First-principles data

Cs2MgH4 (space group No. 139) by DFT (r2SCAN) → volume per atom 19.5 Å3/atom; vs experiment: Cs2MgH4 (Pnma): volume 23.59 Å³/atom (diffraction)
MgInCl3 (space group No. 194) by r²SCAN+rVV10 → volume per atom 24.9 Å3/atom